When ordered Hf0.5Zr0.25Ti0.25O2 in No. 115 (ε_biax = +2.4% in the (001) plane, all other strains zero) is calculated with LDA, the computed minimum direct band gap is 2.300 eV. When ZrSiO4 (zirconium silicate) in No. 14 is calculated with r2SCAN, the computed minimum direct band gap is 3.260 eV. We ran PBEsol0 on rhombohedral barium titanate and found that its computed minimum direct band gap is 5.185 eV. As measured, BaTiO3 (tetragonal, P4mm) has a smallest direct gap of 3.13 eV (single crystal, 298 K, from k^2 extrapolation, optical absorption edge). We ran PBEsol on Ba3SrSn2O8 in Amm2 and found that its computed minimum direct band gap is 2.790 eV. When FeInO3 in No. 155 (under 4 GPa) is calculated with HSE06, the computed minimum direct band gap is 3.809 eV and the largest atomic spin magnetic moment is 3.969 Bohr magnetons. We ran r2SCAN on Cd2PbSeTe2 in No. 44 and found that its computed minimum direct band gap is 1.423 eV. We ran HSE06@PBE on a 2D slab of CdMoO6Se (both in-plane lattice constants changed by +1.5%) and found that its computed minimum direct band gap is 5.043 eV. We ran HSE06 on HfSn3O8 in Cmmm and found that its computed minimum direct band gap is 3.661 eV. We ran LDA on MgS3Ti in No. 1 (+2.25% shear, axes [100] and [010]) (remark: doubtful: the differences between the cells may be largely numerical noise or rounding) and found that its computed minimum direct band gap is 0.247 eV. We ran r2SCAN on B2NAs in P-4m2 and found that its computed minimum direct band gap is 0.158 eV. We ran HSE06@PBE on cubic perovskite lead zirconate (relaxed from Pm-3m) and found that its computed minimum direct band gap is 3.499 eV. When Hf2LaNaO6 in No. 225 is calculated with r2SCAN, the computed minimum direct band gap is 3.259 eV. When SnO in Pmn21 (+3.6% shear strain between [001] and [100]) is calculated with PBE+D3(BJ), the computed minimum direct band gap is 1.865 eV. In the lab, unstrained SnO (P4/nmm) shows a smallest direct gap of 2.27 eV. We ran mBJ on Ba4O15PbZr5 in No. 123 and found that its computed minimum direct band gap is 4.420 eV. When SSb2Te2 in No. 160 (ε_biax = +1% in the (0001) plane, all other strains zero) is calculated with HSE06@PBE, the computed minimum direct band gap is 0.656 eV. We ran PBE0@PBE on ordered MgSn0.5Si0.5N2 in No. 5 (under biaxial strain of +3.6% in the (001) plane) and found that its computed minimum direct band gap is 3.736 eV. We ran PBE on ordered Hf0.5Zr0.5Ge0.5Si0.5O4 in No. 82 (+2.25% strain along [100], no Poisson relaxation) and found that its computed minimum direct band gap is 4.011 eV. When AlGa2Lu2N5 in No. 107 is calculated with mBJ, the computed minimum direct band gap is 2.011 eV. We ran PBE0@PBE on K3TaO8 in I-42m (+1.6% biaxial strain in the (001) plane) and found that its computed minimum direct band gap is 6.479 eV. When ordered KTa0.5Nb0.5O3 in No. 123 is calculated with HSE06@PBE, the computed minimum direct band gap is 3.841 eV. When rock-salt cesium iodide is calculated with GW (G₀W₀@PBE), the computed minimum direct band gap is 5.990 eV. Experiment gives CsI (Pm-3m) a band gap of 6.2 eV. We ran PBEsol on monoclinic ZrO2 in P21/c (at 4 GPa) and found that its computed minimum direct band gap is 3.781 eV. Experimentally, ZrO2 (monoclinic, P21/c) at ambient pressure has a smallest direct gap of 5.3 eV (electron energy loss spectroscopy). When γ-Ge3N4 in Fd-3m (+3% uniaxial strain along [001], other dimensions held) is calculated with PW91, the computed minimum direct band gap is 1.678 eV. We ran HSE06@PBE on HfO8Si2Sn in No. 119 and found that its computed minimum direct band gap is 4.395 eV.